formula & space group & functional & computed electronic band gap [eV] & measured \\
\hline
Ba$_{2}$GaSe$_{4}$ & #14 & vdW-DF-cx & 0.94 & band gap 1.63 eV (UV/vis/NIR diffuse reflectance) \\